GaAl2As3 [I-4m2] (on the lattice of GaAl2P3) was studied in PBEsol, where its C33 equals 148.0 GPa and its C44 equals 53.92 GPa.

When LaNbO4 (C2/c) is measured, the optical gap is 4.35 eV (from a fit that allows for excitons, at an unstated temperature, by diffuse reflectance, on a powder). Within HSE03, tetragonal lanthanum orthoniobate [P-4m2] is found to have a theoretical direct band gap of 3.101 eV.

tetragonal Ta₃W₂Pt₅ [P4/mmm] was studied in PBEsol, where its volumetric mass density equals 20.09 g/cm^3, its mean nearest-neighbor separation equals 2.763 angstrom, its unit-cell parameter a equals 2.763 angstrom, its c-axis length equals 20.42 angstrom and its mean distance d_avg of the 12 nearest atoms from the Pt site equals 2.805 angstrom.

Within PBEsol, orthorhombic Ga₂PAs [Pmn2₁] (+1.6% uniaxial strain along [010]) is found to have a largest Ga–ligand distance in the first coordination shell of 2.462 angstrom and a mean transverse normal strain of -0.361 %.

Within PET-OMAD-S+D3(BJ) (machine-learned potential), MoSSe [P-3m1] (P-3m1 order with 25% unlike pairs) is found to have a heat of formation of -0.89 eV per atom.

Within PBEsol, monoclinic IrNi₃Ge₂Si₂ [Pm] is found to have an atomic volume of 13.1 Å³/atom.

Within PBEsol, tetragonal Sr₂HfSnO₆ [P4/mmm] is found to have a theoretical direct band gap of 3.092 eV.

A 2D sheet of tin(II) oxide was studied in MACE-MPA-0 (machine-learned potential), where its lowest optical phonon frequency at Γ (imaginary shown as negative) equals 78.00 1/cm.